Computed values

compound, symmetry, system, experiment, functional, remark, result
Pt2S3Te, P3m1, "neutral S-on-Te antisite, 24-atom cell", -, PBE+D3(BJ), -, mean outward shift of the defect site's first shell of neighbours -0.055 Å; largest shift of a host atom 0.160 Å
AlCu(110) surface, P4/mmm, 9.8 Å slab, -, GGA-PBE, -, work function 4.44 eV
Mg3Sc, -, "(111) film, about 8 Å thick", -, GGA-PBEsol, -, density of states within about 0.2 eV of the Fermi level 1.000 states/eV per atom
ZrTi2N3, P-3m1, "neutral V_{Ti}, 24-atom cell, μ_i = μ_i(pure element)", -, PET-MAD-S 1.6 (machine-learned potential), -, formation energy 3.54 eV
Ba2PCl, R-3m, "O_{Cl}, x_O = 25%", -, GGA-PBE, -, net spin moment of the cell 1 μB; largest spin moment on one atom 0.215 μB
Zr2PtNi(010) surface, Amm2, 5.1 Å slab, -, GGA-PBEsol, -, work function 3.93 eV
SnCuO2, P4mm, -, -, DFT-LDA, doubtful: it relaxed to a cell whose proportions differ from the given one's by over 8%, density of states within about 0.2 eV of the Fermi level 0.469 states/eV per atom; mean Fermi velocity 3.329 10⁵ m/s
zinc-blende InSb, F-43m, "(110) surface, 14.1 Å film", "ionisation energy = 4.77 eV (single crystal, (110) face, 300 K, p-type, 5e14 cm-3, photoelectric emission)", r2SCAN meta-GGA, -, ionization energy 4.74 eV
Zn2SnGeS6, R3, -, -, GGA-PBE, doubtful: the cell and its end members may not have kept one structure, energy of mixing from ZnSnS3 and ZnGeS3 in the R3c structure 5.220 meV/atom
WMoTe4, Pmmn, "sheet, 2 layers", -, GGA-PBE, -, electron affinity 3.65 eV
LaBiAl2O6, R32, "Ti_{Bi}, 1 in every 4 substituted", -, GGA-PBEsol, -, largest spin moment on one atom 0.886 μB
Ti2CN, R-3m, -, -, GGA-PBE, -, density of states within about 0.4 eV of the Fermi level 0.314 states/eV per atom
lithium hydroxide (LiOH), -, "neutral V_{O} in a sheet, supercell size: 24 atoms", -, SCAN, doubtful, electron affinity 1.23 eV
zinc-blende SiGe, -, -, -, GFN1-xTB (tight binding), -, volume 23.1 Å³/atom
MgGeBr6, R3, "two-dimensional (2D) nanosheet, number of layers: 2", -, PBE+D3(BJ), doubtful, mean electron effective mass 0.80 m_e
aluminium phosphate (AlPO4), P2_1, -, "AlPO4 (berlinite, P3121): density = 2.62 g/cm³ (298 K)", GGA-PBE, -, lattice constant a 5.085 Å; lattice constant b 8.504 Å; lattice constant c 5.161 Å; density 2.084 g/cm³; mean distance to the nearest neighbour 1.579 Å; β of the conventional cell 119.5 °
MgCo2S4, Fd-3m, "I substituting for S, 1 in 16", -, rSCAN, -, theoretical widest gap near the Fermi level 0.298 eV; theoretical gap between filled and empty levels 0.000 eV
CoAg, P4/mmm, -, -, r2SCAN meta-GGA, doubtful: it includes the strain energy of another functional's geometry, energy of mixing from Ag and Co in the Fm-3m structure 440.3 meV/atom
Ti2GeO6, C2, -, -, GGA-PBEsol, doubtful, hole mass (harmonic mean over directions) 2.539 m_e
spinel tricobalt tetroxide, -, "neutral H_{i}, 28-site supercell, μ_O at the O-rich limit", -, GGA-PBEsol, doubtful, formation energy 1.26 eV
HfZrTi2O8, I-4, -, -, GGA-PBEsol, -, formation energy -3.38 eV/atom
Y3InN4, R-3m, -, -, LAK, -, theoretical widest gap near the Fermi level 1.517 eV; theoretical gap between filled and empty levels 1.517 eV
B2 AlNi, Pm-3m, "(110) surface, 10.2 Å film", "work function = 4.81 eV (CsCl structure (B2), (110) face, photoemission low-energy cutoff)", r2SCAN meta-GGA, -, work function 4.86 eV
HfSnO4, Pmma, -, -, r2SCAN meta-GGA, -, static dielectric constant 6.3